Computed values

r2SCAN meta-GGA run on Sn5Si7 (space group Cm) finished: volume = 27.5 Å³ per atom
DFT (PBEsol) run on MoNiSn (space group P63/mmc) finished: volume = 15.1 Å³ per atom
BEEF-vdW run on nickel germanide (space group Pmmn) finished: volume = 13.5 Å³ per atom [measured: NiGe (Pnma): volume = 13.40 Å³/atom (diffraction)]
PBEsol+D3 run on BaTlO6I (space group P312) finished: volume = 16.9 Å³ per atom
CHGNet 0.3.0 (machine-learned potential) run on ZrGeO4 (space group I41/a), +1.5% biaxial strain in the (001) plane finished: volume = 11.0 Å³ per atom [measured: unstrained ZrGeO4 (I41/a): volume = 10.41 Å³/atom (diffraction)]
BEEF-vdW run on Cd4SnS5 (space group Imm2) finished: volume = 28.2 Å³ per atom
DFT (PBEsol) run on ordered Hf0.75Ti0.25S2 (space group R-3m) finished: volume = 21.2 Å³ per atom
DFT-LDA run on RhPt3 (space group Pmmm) finished: volume = 14.4 Å³ per atom
HSE06 hybrid DFT run on Y2RuNiZn (space group Imm2), under biaxial strain of +2% in the (001) plane finished: volume = 19.6 Å³ per atom
PET-MAD-S 1.6 (machine-learned potential) run on GaAl6As5Bi2 (space group R3m) finished: volume = 25.4 Å³ per atom
r2SCAN+SOC run on LaRu3B2 (space group P6/mmm) finished: volume = 13.6 Å³ per atom [measured: volume = 13.63 Å³/atom (diffraction)]
r2SCAN+D3(BJ)-ATM run on ordered Sn0.5Si0.5O2 (space group Pmmm) finished: volume = 10.0 Å³ per atom